First-principles data

Po$_2$SSeZn$_4$ [No. 121] by HSE06 (remark: doubtful: it includes the strain energy of another functional's geometry) -> formation energy from the elements -0.57 eV per atom
(100) Ba$_3$Ge$_4$ surface [No. 71], d$_{slab}$ = 10.6 Å by PBEsol -> surface formation energy 0.49 J/m^2
CaNi$_4$Sn$_2$Sr [No. 187], neutral Ni vacancy (VNi) (7-fold site), 32-atom cell, μ$_i$ = μ$_i$(pure element) by HSE06 (remark: doubtful: it includes the strain energy of another functional's geometry) -> E$_f$ 0.42 eV
GeLa$_6$P$_2$Te$_3$ [No. 2], neutral Ge antisite on the P site (GeP), 36-atom supercell by HSE06 -> DOS within ~0.4 eV of E$_F$ 0.290 states/eV per atom
In2Al2GaP3S3 [Pmm2] by HSE06 -> calculated VBM–CBM gap 2.30 eV
N$_5$O$_2$Zr$_5$ [No. 12], neutral native N interstitial ($\mathrm{N_{i}}$), 36-atom cell, μ$_i$ = μ$_i$(pure element) by HSE06 (remark: doubtful: it includes the strain energy of another functional's geometry) -> E$_f$ 2.46 eV
AlMo$_4$S$_8$ [No. 119] by r2SCAN -> DOS within ~0.4 eV of E$_F$ 0.405 states/eV per atom, degree of spin polarisation around E$_F$ -19.17 %, largest atomic spin magnetic moment 0.193 Bohr magnetons
IrNb$_6$Sn [No. 200], Zn replacing Sn (ZnSn), sublattice concentration 1/4 by PBEsol -> substitution energy 0.29 eV
(010) GaSi$_3$Y$_3$ surface [No. 44], d$_{slab}$ = 10.4 Å by PBEsol -> surface formation energy 1.68 J/m^2
Cd$_7$HgS$_4$Se$_4$ [No. 1], neutral Cd vacancy (VCd) (site 3 of 7), 32-atom cell, μ$_i$ = μ$_i$(pure element) by LDA (remark: doubtful: it includes the strain energy of another functional's geometry) -> E$_f$ 3.82 eV
Al$_2$Mg$_2$Zn$_3$, slab cut parallel to the (010) plane, thickness: approx. 10 Å, indexing: ordered cell, substitution: Cd for outermost Mg by PBEsol -> mean NN distance 2.776 angstrom, height difference Δz between the highest and lowest atoms 8.841 angstrom, shortest interatomic distance between a substituted site and the remainder of the film 2.823 angstrom
GeSc$_2$ [No. 129], Bi replacing Ge (BiGe), sublattice concentration 1/8 by r2SCAN -> DOS within ~0.4 eV of E$_F$ 0.692 states/eV per atom
Au$_2$PtZn [No. 119], neutral Au vacancy (VAu) (site 1 of 2), 32-atom supercell by r2SCAN -> average outward displacement of the defect's nearest neighbors -0.086 angstrom, largest host-atom relaxation distance 0.199 angstrom
Mg2TaN3 [C2/m], Zr substituting for Ta, 1 in 6 by HSE06 (remark: doubtful: it includes the strain energy of another functional's geometry) -> substitution energy 1.28 eV
CuInPd$_2$ [No. 156], Li replacing Pd (LiPd) (next to 3 In and 9 Pd), 5.56% Li doping by r2SCAN+SOC -> DOS within ~0.4 eV of E$_F$ 0.472 states/eV per atom
Fr2AgInCl6 [Fm-3m], Zn substituting for In, 1 in 4 by r2SCAN0 -> calculated largest spacing between adjacent energy levels near the Fermi level 2.308 eV, largest atomic spin magnetic moment 0.104 Bohr magnetons
Au$_2$CTi$_2$ [No. 166] by HSE06 (remark: doubtful: it includes the strain energy of another functional's geometry) -> formation energy from the elements -0.62 eV per atom
Hf5Bi4 [I4/m], (001) surface, 7.6 Å film by PBEsol -> calculated VBM–CBM gap 0.00 eV
Cu$_2$OTi$_3$ [No. 213] by r2SCAN+rVV10 -> DOS within ~0.4 eV of E$_F$ 0.896 states/eV per atom
AgAuIn$_2$Te$_4$ [No. 42] by MS-PBEl -> atomic volume 33.6 Å³/atom
Al$_3$Ru$_6$TaTi$_2$ [No. 164] by PBEsol -> K$_0$ 238 GPa
AsP5, neutral P vacancy (site 4 of 5) in a sheet, 30-atom cell, As-rich by PET-OMat-S (machine-learned potential) -> E$_f$ 1.74 eV
In$_2$LaMg$_6$ [No. 123], neutral La vacancy (VLa), 36-atom cell, μ$_i$ = μ$_i$(pure element) by PBEsol -> E$_f$ 3.25 eV
perovskite KVF3 [Pm-3m], neutral V vacancy, 40-atom cell by r2SCAN+rVV10 (remark: not the ground state) -> total spin magnetic moment of the cell 19 Bohr magnetons, largest atomic spin magnetic moment 2.300 Bohr magnetons
2H delafossite AlCuO$_2$, Sb replacing Cu (SbCu), sublattice concentration 1/8 by DD-PBE0 (remark: doubtful) -> calculated largest spacing between adjacent energy levels near the Fermi level 1.034 eV, total spin magnetic moment of the cell 0.500 Bohr magnetons, largest atomic spin magnetic moment 0.155 Bohr magnetons
1T-S$_2$Ta, 2D sheet, 5L by vdW-DF-cx -> electron work function 5.23 eV; vs measured: S2Ta (P-3m1): work function = 5.2 eV
Au3Sn3Bi [R-3], (0001) surface, 12.1 Å film by PBEsol -> electron work function 4.33 eV
Pd$_7$Pt$_2$ [No. 162] by MACE-MPA-0 (machine-learned potential) -> Hill-averaged shear modulus G$_H$ 53.32 GPa, E$_{Hill}$ 144.8 GPa, elastic constant C$_{11}$ 267.2 GPa, elastic constant C$_{12}$ 134.4 GPa, elastic constant C$_{13}$ 112.5 GPa, elastic constant C$_{33}$ 274.2 GPa
(11$\bar{2}$0) Al$_4$PdSi surface [No. 166], d$_{slab}$ = 8.5 Å by mTASK (remark: doubtful) -> DOS within ~0.2 eV of E$_F$ 0.287 states/eV per atom
Rb2MnF5 [P4/mmm] by LDA -> largest atomic spin magnetic moment 3.770 Bohr magnetons; vs measured: ordered moment = 3.3 μB (for Mn, give or take 0.1, by neutron diffraction, on a powder)
Ca2Pt4AgGa3 [P-4m2], neutral Ga vacancy (8-fold site), 30-atom cell by HSE06 -> DOS within ~0.4 eV of E$_F$ 0.279 states/eV per atom
SbSiV [No. 129], Zr replacing vanadium ($\mathrm{Zr_{V}}$), sublattice concentration 1/8 by MS1 -> substitution energy -0.23 eV